Simulation summary

When the (11-20) facet of MnScCsBr6 [P312, #149] (10.2 Å film) is calculated with HISS, the largest spin moment on one atom is 4.693 μB.

We ran r²SCAN on Ni2CoRb2S4 [Fmmm, #69] and found that its largest spin moment on one atom is 1.069 μB.

We ran PBEsol on WMnCa2N4 [Pmn21, #31] and found that its largest spin moment on one atom is 3.589 μB.

When a neutral vacancy on the N sublattice (site 2 of 3) in MoMg3N4 [C2/m, #12] (48-atom cell) is calculated with DD-r²SCANH (remark: doubtful: differences from other cells or methods may come from unequal k-meshes, smearings or other settings), the largest spin moment on one atom is 0.545 μB.

When BiGa16Se15 [P3m1, #156] is calculated with rVV10 (remark: doubtful), the largest spin moment on one atom is 0.077 μB.

When MnCsO6At [P312, #149] is calculated with PBEsol (remark: doubtful: the moment doesn't fit the electron count, so bands are partly filled on this k-mesh), the largest spin moment on one atom is 2.417 μB.

We ran MS0 on AlFeSr2O6 [P4/mmm, #123] and found that its largest spin moment on one atom is 2.568 μB.

We ran HSE12s on the (110) facet of Ga2Co3Fe [P4/mmm, #123] (6.0 Å film) and found that its largest spin moment on one atom is 3.427 μB.

When Ca4IrO6 [R-3c] is calculated with r²SCAN+rVV10, the largest spin moment on one atom is 0.508 μB. When Ca4IrO6 (R-3c) is measured, the ordered moment is 0.42 μB (for Ir, taking the moments' arrangement from a calculation, at 4 K, by neutron diffraction, on a powder).

When a neutral vacancy on the Cr sublattice in CrTi3N4 [Pmmm, #47] (32-atom cell) is calculated with HSE06, the largest spin moment on one atom is 2.438 μB.

When Co6Ga5Ge [Cmmm] is calculated with LDA (remark: doubtful: the smearing may have much effect on the result), the largest spin moment on one atom is 0.002 μB.

When a sheet of rhombohedral CrCl3 [R-3] (1 layer) is calculated with rev-vdW-DF2, the largest spin moment on one atom is 2.843 μB, the magnetocrystalline anisotropy (positive for an easy axis) is 0.006 meV/atom, the magnetocrystalline anisotropy per area of the film (positive for an easy axis) is 0.024 mJ/m² and the orbital moment of the most magnetic element is -0.021 μB.

We ran r²SCAN on FeLa2LiO6 [R-3, #148] (remark: not the ground state) and found that its largest spin moment on one atom is 2.461 μB.

When the (110) facet of V2Y2O7 [C2/m, #12] (10.7 Å film) is calculated with r²SCAN, the largest spin moment on one atom is 1.284 μB.

We ran r²SCAN on the (010) surface of NaMn3O6 [C2/m] (4.2 Å film) and found that its largest spin moment on one atom is 2.923 μB.

When neutral In on the Hf site (site 1 of 2) in Hf2InCuO6 [R3, #146] (40-atom cell) is calculated with rVV10, the largest spin moment on one atom is 0.209 μB.